DFT results

FeBiO (R-3m, no. 166) was studied in HSE06, where its magnetic moment equals 1.40 Bohr magnetons per atom.
C10H8Cl2CuI2N2 (P-1) was studied in r²SCAN+D3(BJ), where its a equals 4.038 angstrom, its unit-cell parameter b equals 8.367 angstrom, its unit cell dimension c equals 10.06 angstrom, its density equals 2.701 g/cm³ and its mean nearest-neighbor separation equals 1.341 angstrom. When it is measured, a = 4.01, b = 8.489, c = 10.14 Å (single crystal, 120 K, single-crystal X-ray diffraction, on the paper's own axes).
LuTeF (Cmcm, no. 63) was studied in rev-vdW-DF2, where its average volume per atom equals 23.3 A^3/atom.
CsGeSbBr6 (P312, no. 149) was studied in HSE06, where its E_f equals -0.98 eV atom⁻¹.